Computed values

Compound & Space group & Case & expt. & Method & Calculated direct band gap [eV] \\
\hline
CsCu2Cl3 & Cmcm & - & CsCu2Cl3 (Cmcm): optical gap = 4.33 eV (film, 90 K, optical absorption) & DFT-PBE & 1.888 \\
SnSiO4 & Cmmm & +1% biaxial strain in the (010) plane, other dimensions held & - & HSE06@PBE & 3.744 \\